rock-salt magnesia, +1.5% shear deformation between [001] and [110] by PBEsol => average electron effective mass 0.34 mₑ
layered lithium cobaltate, 15 GPa by PET-OMAD-S (machine-learned potential) => GH 120.9 GPa, VRH Young's modulus 304.4 GPa, c11 467.7 GPa, c12 156.8 GPa, c13 113.2 GPa, c33 273.0 GPa; vs experiment: LiCoO2 (R-3m) at ambient pressure: shear modulus 80 GPa (pulse-echo ultrasound), Young's modulus 198 GPa (pulse-echo ultrasound)